Simulation summary

## Ti3Rh2In3 (space group P-62m)
r²SCAN results
volume: 17.6 Å³/atom

## Cs3Mo2Cl9 (space group R3m)
r²SCAN+rVV10 results
computed least direct gap: 2.38 eV

## Sr3TiO5 (space group Immm), no spin
r²SCAN+U+rVV10 results
volume: 14.5 Å³/atom

## NbRe2B (space group Cmcm)
r²SCAN results
density: 15.08 g/cm³
cohesive energy: 7.36 eV/atom
states at Fermi level: 0.25 per eV per atom

## La2Se2S (space group Pnma)
HSE06 results
computed band gap: 1.40 eV

## auric chloride (space group P21/c)
r²SCAN+D4 results
net moment: 0.00 μB/atom

## fluorite-type PtSn2
GGA-PBE results
energy of formation: -0.44 eV/atom

## RuV2O6 (space group P21/c)
r²SCAN results
volume: 10.0 Å³/atom

## HoPd3Au3Hg (space group R-3m)
vdW-DF3-opt2 results
density: 15.13 g/cm³
energy above competing phases: 61 meV/atom
states at Fermi level: 0.22 per eV per atom

## Ba2PdTiO6 (space group Fm-3m)
r²SCAN results
energy of formation: -2.50 eV/atom

## Mn2TiVO6 (space group P1)
r²SCAN+U results
net moment: 0.00 μB/atom

## BeSiC (space group Cmcm)
HSE06 results
computed band gap: 0.00 eV

## Ca4Zr3Sb2F30 (space group C2/m)
PBE0 results
computed band gap: 7.90 eV

## RbNaPb2Se3 (space group P1)
HSE06 results
computed band gap: 1.77 eV

## Cs2HgPdF6 (space group Fm-3m)
r²SCAN results
energy of formation: -2.16 eV/atom

## VFe2BeAs (space group I4/mmm)
the learned potential PET-OMATPES, at its own relaxed structure and not DFT's results
volume in a learned potential, at its own relaxed structure: 12.11 Å³ per atom
formation energy in a learned potential, at its own relaxed structures: -0.208 eV per atom
energy above rivals in a learned potential, at its own relaxed structures: 112 meV per atom

## tungsten dioxydifluoride (space group R3m)
r²SCAN+rVV10 results
energy of formation: -2.58 eV/atom

## EuWN2H (space group P4/mmm)
r²SCAN results
bulk modulus: 199 GPa

## Cs2AuRhI6 (space group Fm-3m)
r²SCAN+rVV10 results
density: 6.08 g/cm³
energy above competing phases: 90 meV/atom
cohesive energy: 2.76 eV/atom
states at Fermi level: 0.24 per eV per atom

## Cr3IrO6F2 (space group Cmmm)
r²SCAN results
net moment: 0.58 μB/atom

## Hg2ThF6 (space group Ibam)
r²SCAN+rVV10 results
net moment: 0.00 μB/atom

## Sr2NiTeO6 (space group I4/m)
r²SCAN+U results
computed band gap: 2.96 eV
experimental value: Sr2NiTeO6 (C2/m): optical gap 3.71 eV (from a Tauc plot for direct transitions, at 298 K, by diffuse reflectance, on a powder)

## CaLaCoO4 (space group P4/nmm), no spin
r²SCAN results
volume: 12.2 Å³/atom

## SmAsTe (space group Pnma)
GGA-PBEsol results
energy to lift an f electron into the empty bands, in the Hubbard-I limit: 6.3 eV

## LiBaNpN3 (space group Cmcm)
r²SCAN results
density: 7.91 g/cm³
cohesive energy: 4.91 eV/atom

## SrPbMnO4 (space group P4/mbm)
r²SCAN+rVV10 results
density: 7.62 g/cm³
energy above competing phases: 81 meV/atom
cohesive energy: 5.06 eV/atom
states at Fermi level: 0.01 per eV per atom

## trilithium heptaphosphide (space group R3m)
r²SCANh results
net moment: 0.00 μB/atom

## Ca2Rh3Be (space group P63/mmc)
r²SCAN results
net moment: 0.00 μB/atom

## MgCr2SiO6 (space group P-1)
r²SCAN+U results
volume: 9.9 Å³/atom

## LiBO2 (space group Iba2), no spin
r²SCAN+rVV10 results
shear modulus: 39.2 GPa
Young's modulus: 98.4 GPa

## barium titanium trisulfide (space group C2221)
r²SCAN+rVV10 results
density: 4.10 g/cm³
cohesive energy: 5.24 eV/atom

## BeCN2 (space group I-43m)
GGA-PBE results
net moment: 0.00 μB/atom